First-principles data

## stannite copper zinc tin selenide, under uniaxial strain of -2.4% in the [110] direction
PBEsol+U results
average volume per atom: 22.3 Å³/atom
measured: unstrained Cu2ZnSnSe4 (I-42m): volume 22.93 Å³/atom (diffraction)

## orthorhombic NiSc2Sb (Amm2, No. 38), using the Sc2NiAs cell parameters
PBEsol+DMFT results
theoretical band gap Eg: 0.00 eV

## hexagonal Ga2S3 (P61), -2% biaxial strain in the (0001) plane
PBEsol results
average volume per atom: 20.6 Å³/atom
measured: unstrained Ga2S3 (Cc): volume 21.34 Å³/atom (294 K, diffraction)

## hexagonal InScS2 (P6_3/mmc, No. 194)
HSE03 results
softest optical mode frequency at q = 0 (negative if unstable): 31.25 cm^-1

## orthorhombic Ba5P4 (Cmce, No. 64), +3% (001) biaxial strain
r2SCAN results
E_strain: 13.94 meV per atom
average in-plane stress (σxx + σyy)/2 (tensile > 0): 2.166 GPa

## Ca3Tl3SeS2Cl3 (Cm), +1% uniaxial strain along [100]
rVV10 results
remark: without LO-TO splitting
highest phonon wavenumber at q = 0 (without LO–TO splitting): 240 cm^-1

## tetragonal TaHf3N4 (P4/mmm, No. 123)
WC results
density of states within about 0.2 eV of the Fermi energy: 0.302 states/eV per atom

## paramontroseite vanadium(IV) oxide, +1.2% (010) biaxial strain
r2SCAN results
remark: without LO-TO splitting
highest phonon wavenumber at q = 0 (without LO–TO splitting): 598 cm^-1
measured: unstrained VO2 (low-temperature phase, P21/c): highest zone-centre phonon 710 cm⁻¹ (infrared-active, E perpendicular to a_m, infrared spectroscopy)

## rhombohedral ZnHg2Mg2S5 (R3m, No. 160)
PET-OMat-S (machine-learned potential) results
formation enthalpy: -0.76 eV atom⁻¹

## tetragonal AlAu3Pd4 (I4/mmm, No. 139)
PBEsol results
C33: 221.1 GPa
C44: 90.51 GPa
Poisson's ratio νH in the Hill approximation: 0.377
longitudinal wave speed cL in a polycrystal: 4.226 km/s
transverse wave speed cT in a polycrystalline solid: 1.878 km/s
Debye temperature from elastic constants: 254.1 K

## Sc3Ru2Pt (Cmmm)
PBEsol results
theoretical band gap Eg: 0.00 eV

## orthorhombic yttrium indate, [001], [010] shear strain component = +0.75%
PBEsol results
E_strain: 0.101 meV per atom
shear stress σs: 0.336 GPa